rVV10 run on As4Se3SBr4 (space group Cm) finished: K_0 = 26 GPa
DFT (r2SCAN) run on alpha-Zn2V2O7 finished: static dielectric constant ε_0 = 9; vs observed: static permittivity 9.67 (polycrystal, microwave dielectric measurement)
r2SCAN+D3(BJ)-ATM run on LiCuHfBr6 (space group R3), [1-100], [0001] shear strain component = +0.75% finished: strain energy = 0.025 meV/atom, shear stress τ = 0.038 GPa
DFT (r2SCAN) run on Ag3AuS2 (space group R32) finished: calculated bandgap energy = 1.4 eV
hybrid DFT (HSE06) run on YNiSi2 (space group Amm2) (remark: without LO-TO splitting) finished: highest phonon wavenumber at q = 0 (without LO–TO splitting) = 543 cm-1
DFT-PBEsol run on CuGaSeTe (space group I2_12_12_1) finished: maximum phonon frequency at Γ (simulation cell) = 221.2 cm-1
LDA (VWN) run on Na2Li2Cl3Br (space group P4/mmm) (remark: doubtful: it includes the strain energy of another functional's geometry) finished: energy relative to the composition-weighted average of Li4Cl3Br and Na4Cl3Br in their Pm-3m forms = 28.37 meV/atom
DFT (LDA) run on TlPbFCl2 (space group P2_1/m) (remark: doubtful: it includes the strain energy of another functional's geometry) finished: E_form = -1.5 eV/atom
DFT (r2SCAN) run on Ag2SnS2Te (space group Imm2) finished: calculated minimum direct energy gap = 0.365 eV
PBEsol+D3(BJ)-ATM run on GaAlBN3 (space group Imm2) finished: E_form = -0.9 eV/atom
DFT (r2SCAN) run on BaPt4In (space group F-43m) finished: N(E) within ~0.2 eV of E_F = 0.296 states/eV per atom
DFT-PBEsol run on ordered Si0.5Ge0.5 (space group P-6m2), [0001], [11-20] shear strain component = +3.6% finished: strain energy = 4.020 meV/atom, shear stress τ = 1.665 GPa